Calculated properties

Calculations on rutile-type IrO₂ with LDA yield an average DOS within approximately ±0.2 eV of the Fermi level of 0.497 states/eV per atom.
Calculations on AlGa₂N₃ [P-3m1, #164] (on the lattice of AlSc2N3) with PBE0 yield a calculated band-gap energy of 2.49 eV. In experiments on AlGa2N3 (alloy, P63mc), the band gap is 4.09 eV (film, photoluminescence peak).
With PET-OMAD-S (machine-learned potential), we obtain for C₃Si₅ [P3m1, #156] a V/N of 11.6 A^3/atom.
With HSE06, we obtain for rock salt SnTe [Fm-3m, #225] a calculated minimum direct band gap of 0.231 eV. When SnTe (Fm-3m) is measured, the band gap is 0.18 eV (NaCl type, at L).
Calculations on KLi2BN2 [I4/mmm] (+1.5% biaxial strain in the (110) plane) with PET-MAD-S 1.6 (machine-learned potential) yield a V/N of 11.9 A^3/atom.
With LDA, we obtain for hcp Y [P63/mmc] (-0.75% uniaxial strain along [11-20]) a V/N of 30.0 A^3/atom. In experiments on unstrained Y (P63/mmc), the volume is 33.18 Å³/atom (diffraction).
Calculations on Zr₃Si₃N₈ [P-6, #174] with PBEsol yield an electron effective mass m* of 0.47 mₑ.
Calculations on Ti2NbTaSi4 [Pmmm] (+0.8% biaxial strain in the (010) plane) with PBE yield an a of 3.605 Å, a cell parameter along the b axis of 4.519 Å, a unit-cell parameter c of 7.598 Å, a density of 6.464 g/cm^3, an average distance from each atom to its closest neighbor of 2.602 Å and a smallest first-neighbour distance of silicon of 2.584 Å.
Calculations on CdTiO3 [Pnma] with r2SCAN (remark: doubtful: it includes the strain energy of another functional's geometry) yield a total-energy difference E − E_Imma of -12.16 meV/atom.
Calculations on ScTaP2 [P-3m1] with r2SCAN yield an average DOS within approximately ±0.2 eV of the Fermi level of 0.307 states/eV per atom.
With PET-MAD-S 1.6 (machine-learned potential), we obtain for InAlO3 [P63/mmc] (on the lattice of InGaO3) an arithmetic mean of the Voigt and Reuss shear moduli of 91.58 GPa, a VRH Young's modulus of 230.9 GPa, an elastic constant C11 of 264.7 GPa, an elastic constant C12 of 107.1 GPa, an elastic constant C13 of 108.8 GPa and an elastic constant C33 of 270.0 GPa.
Calculations on Ti4Si3Ge [Pmmm] with PBE yield an average DOS within approximately ±0.4 eV of the Fermi level of 0.638 states/eV per atom and an E − E(Fmmm ordering) of -2.785 meV/atom.
With r2SCAN+rVV10, we obtain for Mn₂AsBr [P3m1, #156] (at 2 GPa) a net spin moment of 0.00 Bohr magnetons per atom.
With PBEsol, we obtain for YAlSe₃ [R32, #155] (-1% biaxial strain in the (0001) plane) a strain-induced change in total energy of 1.627 meV/atom and an average of the two in-plane principal stresses (tension taken as positive) of -1.057 GPa.
With PBE, we obtain for zinc blende NbN [F-43m, #216] a V/N of 13.5 A^3/atom. Measurements on NbN (Fm-3m) find a volume of 10.50 Å³/atom (diffraction).
With MACE-MPA-0 (machine-learned potential), we obtain for BaSnHf₂O₆ [Pmm2, #25] a V/N of 14.8 A^3/atom.
Calculations on ordered Al₀.₂₅Ga₀.₇₅As₀.₅Sb₀.₅ [P1, #1] (P1 order with 46% unlike pairs) with LDA yield a calculated band-gap energy of 0.00 eV.
With PET-OMAD-S (machine-learned potential), we obtain for Cd4Zn2S5Te [P3m1] a V/N of 24.3 A^3/atom.
Calculations on orthorhombic Ba₂SiO₄ (at 6 GPa) with PBEsol yield an a of 7.361 Å, a cell parameter along the b axis of 5.611 Å, a unit-cell parameter c of 9.916 Å, a density of 5.947 g/cm^3, an average distance from each atom to its closest neighbor of 1.910 Å and a smallest first-neighbour distance of oxygen of 1.629 Å. Measurements on Ba2SiO4 (Pnma) find a = 7.507, b = 5.811, c = 10.22 Å (powder XRD, on the paper's own axes). Measurements on Ba2SiO4 (Pnma) at ambient pressure find a density of 5.48 g/cm³ (Eu2+-activated phosphor).
With PBEsol, we obtain for Ni₄Cu₅Sn₃ [P3m1, #156] an E_f of -0.08 eV per atom.
Calculations on InGaS₃ [Cm, #8] with LDA yield a V/N of 20.4 A^3/atom.
Calculations on WTiO₄ [P2₁/c, #14] with MACE-MPA-0 (machine-learned potential) yield an arithmetic mean of the Voigt and Reuss shear moduli of 71.68 GPa, a VRH Young's modulus of 188.7 GPa, a VRH Poisson's ratio of 0.316, a speed of sound (longitudinal, polycrystalline) of 6.132 km s⁻¹, an aggregate shear-wave velocity V_S of 3.180 km s⁻¹ and a Θ_D (elastic) of 468.9 K.
Calculations on Sr₂ZrSnO₆ [P4/mbm, #127] with PBE yield an E_f of -2.77 eV per atom.
Calculations on a sheet of W2MoS6 with PBE yield an IP of 5.77 eV.